Formula & Symmetry & Case & Theory & Remark & Result & expt. \\
\hline
Ru2HfIn & P4/mmm & - & r²SCAN & - & states at the Fermi level 0.50 per eV per atom & - \\
Rb$_4$AtBr$_3$ & #65 & - & r²SCAN+rVV10 & - & nearest neighbours (Rb–Br) 3.39 Å; nearest neighbours (Rb–At) 3.62 Å & - \\
Pt$_4$MgP$_6$ & #15 & - & HSE06 & - & computed band gap with spin-orbit coupling 0.00 eV & - \\
Ir$_6$Hf$_5$Sc & #71 & - & r²SCAN & - & plasma frequency 4.32 eV; rms Fermi velocity 4.33 ×10⁵ m/s; resistivity times mean free path 13.2 ×10⁻¹⁶ Ω m²; lowest plasma frequency 3.61 eV; highest plasma frequency 5.42 eV; resistivity times mean free path along best axis 7.90 ×10⁻¹⁶ Ω m² & - \\
Ta$_3$GeB & #63 & - & r²SCAN & - & reflectance (450 nm) 46 %; reflectance (550 nm) 50 %; reflectance (633 nm) 53 %; reflectance (650 nm) 54 % & - \\
Li5NpSe5 & C2/m & - & r²SCAN & - & volume 23.0 Å³ per atom & - \\
Ta$_2$SrTl$_2$O$_7$ & #12 & - & r²SCAN+rVV10 shifted to the HSE06 gap & - & onset of direct absorption at 1 per μm 4.12 eV; computed onset above band gap 1.31 eV; onset of direct absorption at 10 per μm 4.18 eV; direct absorption at 589 nm 0.00 per μm; efficiency of an ideal solar cell 0.5 μm thick by direct absorption 0.0 % & - \\
BiSn$_2$Sr$_5$ & #140 & 119Sn Mössbauer parameters & r²SCAN & - & isomer shift against CaSnO3 or SnO2 (Sn) 1.87 mm/s; quadrupole splitting (Sn) -1.82 mm/s; field gradient Vzz (Sn) 21.8 ×10²¹ V/m²; field gradient's asymmetry (Sn) 0.23 & - \\
NiSe$_2$ & #12 & - & r²SCAN & - & volume 18.1 Å³ per atom & NiSe2 (Pa-3): volume = 17.65 Å³/atom (diffraction) \\
Y$_6$Si$_2$SeS$_3$ & #12 & - & r²SCAN & - & band centre from the Fermi level (filled shells, S 3p) -4.98 eV & - \\
NiCoScSi$_2$ & #119 & - & r²SCAN & - & formation energy -0.76 eV per atom & - \\
C$_{13}$H$_8$Cu$_2$N$_3$O$_4$ & #9 & - & r²SCAN+rVV10 & - & shear modulus 12.1 GPa; Young's modulus 32.6 GPa; Poisson ratio 0.35; density 2.07 g/cm³; hydrostatic bulk modulus 27.2 GPa; universal anisotropy index 8.5 & - \\
In$_3$Rh$_4$Zr & #139 & - & r²SCAN & metallic, and in good metals electrons carry most of the heat & bulk over shear modulus 2.47; longitudinal sound speed 5.05 km/s; transverse sound speed 2.59 km/s; mean sound speed 2.90 km/s; Debye temperature 338 K; minimum lattice thermal conductivity 0.87 W/(m K) & - \\
Ba3ScIr2O9 & P-3m1 & - & r²SCAN & - & Curie temperature 340 K; mean field temperature 690 K; Curie Weiss temperature 690 K; magnon bandwidth 600 meV & - \\
C23H22BrN3O3 & P1 & - & r²SCAN+rVV10 shifted to the HSE06 gap & - & onset of direct absorption at 1 per μm 4.44 eV; computed onset above band gap 0.06 eV; onset of direct absorption at 10 per μm 5.40 eV; direct absorption at 589 nm 0.00 per μm; efficiency of an ideal solar cell 0.5 μm thick by direct absorption 0.0 % & - \\
Ga$_5$ZnCo$_4$ & #123 & - & r²SCAN & - & largest spin moment within a sphere 0.95 μB & - \\